DFT results

| crystal | symmetry | case | functional | remark | result | measured |
|---|---|---|---|---|---|---|
| α-Na2MoO4 | - | - | r2SCAN meta-GGA | - | formation energy from the elements -2.24 eV/atom | formation enthalpy -364 kcal/mol (298 K) |
| InTeSe | P21/c | - | AMSET (on r²SCAN's bands) | - | electron mobility in the cell 115.4 cm² V⁻¹ s⁻¹; hole mobility in the cell 45.9 cm² V⁻¹ s⁻¹ | - |
| Mn4Co8GaSi3 | R-3m | - | r2SCAN meta-GGA | - | shear modulus of elasticity 123 GPa; Young's modulus E 312 GPa | - |
| Cu3Au-type MnZn3 | - | double counting: fixed, bands: r2scan, kelvin: 600 | r²SCAN+DMFT at 600 K with a fixed double counting, paramagnetic | - | energy gap from paramagnetic DMFT 0.0 eV; largest unscreened (instantaneous) local moment along one axis within DMFT 2.68 μ_B | - |
| Ca3GaAs3 | #62 | - | r²SCAN+rVV10 | - | calculated Eg 0.70 eV | - |
| ErCoAl | Amm2 | - | r2SCAN meta-GGA | - | density 8.15 g cm⁻³; decomposition energy ΔEd (compound minus competing phases) 50 meV atom⁻¹; DOS(EF) 0.53 per eV per atom | - |
| AgCuCdSiTe4 | #82 | - | r²SCAN+rVV10 | - | formation energy from the elements -0.19 eV/atom | - |
| double perovskite Bi2NiMnO6 | #14 | - | r2SCAN meta-GGA | - | total magnetic moment per atom 0.50 Bohr magnetons per atom | Bi2NiMnO6 (C2): saturation moment per atom 0.4 μB (bulk) |
| TlNiP3O9 | #146 | - | r²SCAN+U | the magnetic order is undecided | total magnetic moment per atom 0.14 Bohr magnetons per atom | - |
| ScAlSe3 | #40 | - | r²SCAN+rVV10 | - | formation energy from the elements -1.47 eV/atom | - |
| CsCl-type FeSi | - | - | r2SCAN meta-GGA | - | volume 10.1 Å³/atom | - |
| CaCu2O4 | I41/a | - | the RPA on a reaction (on r²SCAN's orbitals) | - | RPA average voltage vs. Li down to 1.5 V 2.48 V | - |
| LaNiP | #194 | - | PBEsol+DMFT at 600 K with a fixed double counting, paramagnetic | - | energy gap from paramagnetic DMFT 0.0 eV; DMFT mass enhancement 1/Z 1.11; γ per formula unit (DMFT) 4.5 mJ/(mol K²); largest unscreened (instantaneous) local moment along one axis within DMFT 0.99 μ_B; largest long-lived local moment along one axis in paramagnetic DMFT 0.00 μ_B | - |
| Na2SrSiS4 | #121 | (101) slab | r2SCAN meta-GGA | perhaps lowered by a distortion | surface formation energy 0.48 J/m^2 | - |
| Hf20Si12B | #10 | - | r2SCAN meta-GGA | - | volume 17.9 Å³/atom | - |
| CuPdS2 | #131 | (101) slab | r2SCAN meta-GGA | - | work function Φ 5.84 eV | - |
| CaMo6S8 | R-3 | - | the RPA on formation and cohesion (on r²SCAN's orbitals) | - | RPA cohesive energy 5.07 eV/atom; formation energy E_f at the RPA level -0.974 eV/atom | - |
| Y4GeS3 | #166 | - | r2SCAN meta-GGA | - | shear modulus of elasticity 53 GPa; Young's modulus E 131 GPa | - |
| MgSc2S4 | Fd-3m | - | HSE06 hybrid DFT | - | calculated minimum vertical gap between the valence and conduction bands 2.63 eV | band gap 3.0 eV (powder, 300 K, optical) |
| ScWO4 | #65 | - | r²SCAN+U | - | density 6.93 g cm⁻³; decomposition energy ΔEd (compound minus competing phases) -14 meV atom⁻¹ | - |
| Rb2Ba2O3 | #166 | - | r2SCAN meta-GGA | - | bulk elastic modulus 15 GPa | - |
| Mg2Ge2AsP3 | #5 | - | r2SCAN meta-GGA | - | shear modulus of elasticity 34 GPa; Young's modulus E 87 GPa | - |
| farringtonite-type Co3(PO4)2 | - | - | r²SCAN+U+rVV10 | - | shear modulus of elasticity 34 GPa; Young's modulus E 91 GPa | - |
| Sc4Al2O9 | #14 | - | DD-r²SCANH | - | excess of the smallest direct bandgap over the fundamental bandgap at the DD-r2SCANH level 0.02 eV | - |